Simulation summary

DFT-PBE run on ThV2Ge2C in P4/mmm, No. 123 finished: formation energy = -0.57 eV per atom
DFT-r2SCAN run on TlAlO2 in R32 finished: formation energy = -2.33 eV per atom
DFT-r2SCAN run on delafossite CuRhO2 in R-3m finished: formation energy = -0.80 eV per atom
HSE06+D3 run on LiIn(IO3)4 in P-1, No. 2 finished: formation energy = -0.65 eV per atom
DFT-r2SCAN run on FeCoAs2 in P21/m, No. 11 finished: formation energy = -0.13 eV per atom
DFT-r2SCAN run on MgSb2O4 in P42/mbc, No. 135 finished: formation energy = -1.91 eV per atom
DFT-r2SCAN run on orthorhombic CaZrO3 finished: formation energy = -3.60 eV per atom; vs experimental value: formation enthalpy = -1776 kJ/mol (powder, 298.15 K, hydrofluoric acid solution calorimetry)
r2SCAN+rVV10 run on TlScO2 in R-3m, No. 166 finished: formation energy = -2.61 eV per atom
HSE06+D3 run on monoclinic GaTe in C2/m, No. 12 finished: formation energy = -0.40 eV per atom; vs experimental value: formation enthalpy = -78.8 kJ/mol (298 K, calorimetry)
DFT-r2SCAN run on CsRbZnO2 in C2/m, No. 12 finished: formation energy = -1.41 eV per atom
DFT-r2SCAN run on α-ZnP2O6 finished: formation energy = -2.22 eV per atom; vs experimental value: ZnP2O6 (phase not stated): formation enthalpy = -497.9 kcal/mol (single crystal, 298.15 K)
DFT-PBE run on CeRh in Pm-3m finished: formation energy = -0.63 eV per atom
DFT-r2SCAN run on BaSrAl4 in Imm2, No. 44 finished: formation energy = -0.29 eV per atom
r2SCAN+U run on BaFe4O7 in P312, No. 149 finished: formation energy = -1.98 eV per atom
r2SCAN+rVV10 run on NaVMoO6 in P21/m, No. 11 finished: formation energy = -2.35 eV per atom
DFT-r2SCAN run on Ba2CaH6 in I4/mmm, No. 139 finished: formation energy = -0.58 eV per atom
DFT-r2SCAN run on Pt4Al3Ge in R3, No. 146 finished: formation energy = -0.87 eV per atom
DFT-r2SCAN run on RuIr2Si2 in P-3m1 finished: formation energy = -0.59 eV per atom
DFT-r2SCAN run on YRuGe in P4/nmm, No. 129 finished: formation energy = -0.76 eV per atom
DFT-r2SCAN run on tetragonal zircon BiVO4 in I41/amd finished: formation energy = -2.12 eV per atom
rev-vdW-DF2 run on Zn3WCl12 in P-31m, No. 162 finished: formation energy = -1.16 eV per atom
r2SCAN+rVV10 run on Ca2Sb in I4/mmm, No. 139 finished: formation energy = -1.07 eV per atom
DFT-r2SCAN run on AuAs4 in P21/c, No. 14 finished: formation energy = 0.02 eV per atom
r2SCAN+rVV10 run on CdSn2Te4 in R-3m, No. 166 finished: formation energy = -0.30 eV per atom